First-principles data

We ran MACE-MPA-0 (machine-learned potential) on MgHfAu4Zn2 (P4/mmm) and found that its average volume per atom is 17.5 Å3/atom.
When Ga4AlAs2Sb3 (Cm) is calculated with r2SCAN meta-GGA, the ΔE_f is -0.32 eV/atom.
We ran WC on V2ZnCu (P4mm) (on the lattice of V2AuCu) and found that its DOS within ~0.2 eV of E_F is 1.051 states/eV per atom and its mean Fermi speed is 3.130 10⁵ m/s.
In experiments on Au (Fm-3m), the band gap is 0 eV (a metal, no gap). We ran WC on Au and found that its calculated band gap E_g is 0.00 eV.
When InAl2B2N5 (Imm2) (-3% uniaxial strain along [001]) is calculated with DFT (PBEsol), the lowest q = 0 optical phonon frequency ν_opt (minus sign if imaginary) is 139.5 1/cm.
We ran r2SCAN meta-GGA on Li2AgBiS4 (I-42m) (remark: doubtful) and found that its mean high-frequency relative permittivity is 9.080 and its orientationally averaged refractive index in the long-wavelength limit is 3.013.
When MgCdO2 (I-42d) is calculated with HSE06 hybrid DFT, the calculated min. direct gap is 2.670 eV.
In the lab, Pb (P63/mmc) shows a volume of 29.31 Å³/atom (diffraction). We ran DFT-LDA on hcp Pb and found that its average volume per atom is 29.6 Å3/atom.
When AlGa3GeAs2Se (Cm) is calculated with MACE-MPA-0+D3(BJ) (machine-learned potential), the shear sound speed (polycrystalline) is 2.393 km s⁻¹ and the Debye temperature (elastic) is 279.7 K.
We ran r2SCAN meta-GGA on HfTiCN (R3m) (at 7.5 GPa) and found that its lowest q = 0 optical phonon frequency ν_opt (minus sign if imaginary) is 186.8 1/cm.
We ran r2SCAN meta-GGA on PtNi2Si (I4/mcm) and found that its electrical resistivity at 300 K is 16.8 uOhm cm.
We ran r2SCAN meta-GGA on Sr2HfS4 (Pbam) and found that its ΔE_f is -2.20 eV/atom.